Computed values

| Formula | Symmetry | Case | Theory | Remark | Result | experiment |
|---|---|---|---|---|---|---|
| BaGeF₆ | R3̄m, rhombohedral | - | WC | - | lowest ω_opt(Γ) (< 0 if imaginary) 50.60 cm^-1 | - |
| BaSrSb₄O₁₂ | P2/m, monoclinic | - | DFT-PBEsol | - | lowest ω_opt(Γ) (< 0 if imaginary) 60.65 cm^-1 | - |
| Zn4SSe2Te | I-4 | - | DFT-PBE | - | lowest ω_opt(Γ) (< 0 if imaginary) 66.23 cm^-1 | - |
| CuGaSTe | Pm, monoclinic | - | PET-OMat-S (machine-learned potential) | - | lowest ω_opt(Γ) (< 0 if imaginary) 40.33 cm^-1 | - |
| L12 Fe3Pt | Pm-3m | - | DFT-PBEsol | - | lowest ω_opt(Γ) (< 0 if imaginary) 138.6 cm^-1 | - |
| AuCuCl2 | P3m1 | - | DFT-PBE | - | lowest ω_opt(Γ) (< 0 if imaginary) -55.67 cm^-1 | - |
| Ge₃Si | P3m1, trigonal | - | DFT-PBEsol | - | lowest ω_opt(Γ) (< 0 if imaginary) 49.50 cm^-1 | - |
| AsNbS₄ | I4̄, tetragonal | - | MACE-MPA-0 (machine-learned potential) | - | lowest ω_opt(Γ) (< 0 if imaginary) -44.42 cm^-1 | - |
| AlNbO4 | Pnc2 | - | DFT-PBE | - | lowest ω_opt(Γ) (< 0 if imaginary) 140.6 cm^-1 | - |
| MoSTe | - | 2D sheet, biaxial in-plane strain ε = -1% | PET-OMat-S (machine-learned potential) | - | lowest ω_opt(Γ) (< 0 if imaginary) 157.4 cm^-1 | - |
| HgZn₂Sn₃P₆ | P4̄m2, tetragonal | - | PET-MAD-S 1.6 (machine-learned potential) | - | lowest ω_opt(Γ) (< 0 if imaginary) 38.05 cm^-1 | - |
| antiperovskite Cr₃GaN | - | -2.4% isotropic strain within the (001) plane | DFT-PBE | - | lowest ω_opt(Γ) (< 0 if imaginary) 95.31 cm^-1 | - |
| cinnabar HgTe | - | at 3 gigapascals | DFT-PBEsol | - | lowest ω_opt(Γ) (< 0 if imaginary) 30.84 cm^-1 | - |
| La₂TiScO₆ | P4/mmm, tetragonal | - | SevenNet-0 (machine-learned potential) | - | lowest ω_opt(Γ) (< 0 if imaginary) -212.3 cm^-1 | - |
| K₂Ag₂SeTe | P4mm, tetragonal | - | DFT-PBEsol | - | lowest ω_opt(Γ) (< 0 if imaginary) 22.40 cm^-1 | - |
| InVC₂ | P6₃mc, hexagonal | - | DFT-PBEsol | - | lowest ω_opt(Γ) (< 0 if imaginary) 54.18 cm^-1 | - |
| Sn3SeTe2 | P-3m1 | on the lattice of Pb3SeTe2 | DFT-PBEsol | - | lowest ω_opt(Γ) (< 0 if imaginary) -50.03 cm^-1 | - |
| Al₂PAs | R3m, rhombohedral | -0.5% isotropic strain within the (0001) plane | DFT-PBEsol | - | lowest ω_opt(Γ) (< 0 if imaginary) 84.98 cm^-1; average high-frequency dielectric constant 8.884 | - |
| ScNbGe₄ | I422, tetragonal | - | PET-OMat-S (machine-learned potential) | - | lowest ω_opt(Γ) (< 0 if imaginary) 75.53 cm^-1 | - |
| Y3GaAlN5 | Cm | - | MACE-MPA-0 (machine-learned potential) | - | lowest ω_opt(Γ) (< 0 if imaginary) 100.7 cm^-1 | - |
| NaYO2 | I41/amd | on the lattice of NaLuO2 | MACE-MPA-0 (machine-learned potential) | - | lowest ω_opt(Γ) (< 0 if imaginary) 96.42 cm^-1 | - |
| rosiaite (PbSb₂O₆) | - | ε_biax = +2.4% in the (101̄0) plane, all other strains zero | DFT-r2SCAN | - | lowest ω_opt(Γ) (< 0 if imaginary) 51.10 cm^-1; average high-frequency dielectric constant 4.071; directionally averaged long-wavelength refractive index 2.018 | unstrained PbSb2O6 (P-31m): refractive index 1.92 (at 589 nm, along c, immersion in Cargille liquids) |
| Sc3AlN4 | Pmmm | +0.75% biaxial strain in the (100) plane | DFT-PBEsol | doubtful: two programs disagree under PBEsol | lowest ω_opt(Γ) (< 0 if imaginary) 57.80 cm^-1 | - |
| SeS₂ | C2, monoclinic | +1% isotropic strain within the (010) plane | PBE+D3(BJ) | - | lowest ω_opt(Γ) (< 0 if imaginary) 83.70 cm^-1; average high-frequency dielectric constant 9.053 | - |